First-principles data

| Formula | Symmetry | System | experiment | Method | Remark | Total magnetic moment per atom [μ_B/atom] |
|---|---|---|---|---|---|---|
| Co3Fe3Ga2 | R-3m, rhombohedral | - | - | DFT-PBE | not the ground state; doubtful | 0.25 |
| Fe3Li4Mn5O16 | Cm, monoclinic | - | - | DFT (r2SCAN) | - | 1.11 |
| Co2RhRu | P3m1, trigonal | (0001) in-plane biaxial strain of +0.75% | - | DFT (LDA) | - | 0.67 |
| Fe4GdSc | F-43m, cubic | - | - | DFT-PBE | not the ground state | 2.10 |
| F6K3Mn | P-1, triclinic | - | - | PBE+U | - | 0.40 |
| BiPCr2O6 | R3 | - | - | DFT (r2SCAN) | not the ground state | 0.60 |
| Na5NiO2S | P4/mmm, tetragonal | (100) in-plane biaxial strain of +2% | - | DFT-PBE | - | 0.11 |
| B2Fe5Si | I4/mcm, tetragonal | uniaxially strained by +0.75% along [001] | unstrained B2Fe5Si (tetragonal Cr5B3 type, I4/mcm): saturation moment per atom = 1.133 μB (ceramic, 5 K, SQUID magnetometry) | DFT-PBE | - | 1.12 |
| MnNi5PdPt | Pmmm, orthorhombic | - | - | DFT (LDA) | - | 0.80 |
| Y2TiAlO6 | P4/mmm | - | - | optB88-vdW | - | 0.06 |
| FeNiPdPt | Cmmm, orthorhombic | - | - | LAK | - | 1.16 |
| AlF6NaNi | P321, trigonal | - | - | DFT (r2SCAN) | - | 0.22 |
| CrGa6LaSc | F-43m, cubic | lattice parameters set to SmLaCrGa6 values | - | DFT-PBE | - | 0.22 |
| MnO4Pb | Cmmm, orthorhombic | - | - | mBJ | - | 0.50 |
| Fe2Ni3Ru3 | Pmmm, orthorhombic | uniaxially strained by -1.2% along [010] | - | DFT-PBE | - | 0.78 |
| GeMnSc2Te5 | P3m1, trigonal | - | - | DFT (r2SCAN) | - | 0.56 |